Formula & Space group & Case & Functional & Calculated smallest direct gap [eV] & experiment \\
\hline
trigonal ordered In0.125Ga0.875Se0.875S0.125 & P3m1 & - & LDA & 0.740 & - \\
Al2GaBAs4 & P-42m & +2.4% biaxial strain in the (001) plane & r2SCAN+rVV10 & 0.875 & - \\
tetragonal PbSnSi2Ge4 & I-4 & (001)-plane biaxial strain: -2% & HSE & 0.755 & - \\
rhombohedral PtCaSr3O6 & R-3c & - & HSE06@PBE & 3.992 & - \\
monoclinic Bi3SbSeTe5 & Pm & uniaxial strain ∥ [100]: -2.4% & PBE0@PBE & 1.024 & - \\
orthorhombic NbLa3O7 & Cmcm & - & HSE06@PBE & 4.842 & - \\
rhombohedral ordered K0.5Li0.5TaO3 & R3 & (0001)-plane biaxial strain: -1.5% & r²SCAN & 3.587 & - \\
tetragonal tantalum pentoxide (Ta2O5) & I4/mmm & - & HSEsol & 3.050 & Ta2O5 (Amm2): band gap = 4.0 eV (powder, diffuse reflectance) \\
monoclinic PtZrS4 & P2/m & biaxially strained by +1.5% in the (100) plane, cell otherwise fixed & rev-vdW-DF2 & 0.859 & - \\
h-magnesium oxide & - & (11-20)-plane biaxial strain: -1.6% & HSE06@PBE & 4.973 & unstrained MgO (rock-salt, Fm-3m): band gap = 7.8 eV (approximate) \\
monoclinic lithium niobate (LiNbO3) & C2/m & - & GGA-PBEsol & 3.692 & LiNbO3 (R3c): smallest direct gap = 3.9 eV (single crystal, 298 K, direct transition) \\
Mo2S3Se & P3m1 & +3% uniaxial strain along [1-100], other dimensions held & HSEsol & 1.706 & - \\